Simulation summary

formula & space group & system & method & theoretical band gap E$_g$ [eV] & lab value \\
\hline
ordered GaTe$_{0.5}$Se$_{0.5}$ & R3m & two-dimensional (2D) nanosheet, 1 layer & HSE06@PBE & 1.93 & GaTe0.5Se0.5 (alloy, monoclinic, C2/m): band gap = 1.8 eV (nanostructure, photoluminescence) \\